First-principles data

With PBEsol, we obtain for CoNiCu (space group Imm2, #44) a cell volume per atom of 10.7 Å^3/atom.

Calculations on HfSc3 (space group P-6m2, #187) with LDA yield a cell volume per atom of 21.8 Å^3/atom.

Calculations on Zn6SSe3Te2 (space group P3m1, #156) with PW91 yield a cell volume per atom of 24.9 Å^3/atom.

Calculations on SrTiO3 (space group Amm2) with PET-OMat-S (machine-learned potential) yield a cell volume per atom of 12.4 Å^3/atom. Measurements on SrTiO3 (Pm-3m) find a volume of 11.85 Å³/atom (diffraction).

With PBEsol, we obtain for trirutile magnesium tantalate (uniaxial strain ∥ [001]: +2.4%) a cell volume per atom of 11.5 Å^3/atom. In experiments on unstrained MgTa2O6 (P42/mnm), the volume is 11.38 Å³/atom (diffraction).

Calculations on HfNbO4 (space group P21/c, #14) with PBE yield a cell volume per atom of 12.4 Å^3/atom.

With PBEsol, we obtain for W3MoO12 (space group I4mm, #107) (-2.4% biaxial strain parallel to (001)) a cell volume per atom of 13.6 Å^3/atom.

With MACE-MPA-0 (machine-learned potential), we obtain for CaFCl (space group P4/nmm, #129) (+1.5% biaxial strain parallel to (001)) a cell volume per atom of 17.6 Å^3/atom. Experiment gives unstrained CaFCl (P4/nmm) a volume of 17.23 Å³/atom (diffraction).